Computed values

## intermetallic CrMoNi8 in P4/m, No. 83
LDA results
electronic density of states near the Fermi level (within about 0.4 eV): 1.232 states/eV per atom

## L10 CoPt, uniaxially strained by +2% along [001]
MEAM (force field) results
V/N: 14 Å³/atom
lab value: unstrained CoPt (P4/mmm): volume = 13.34 Å³/atom (diffraction)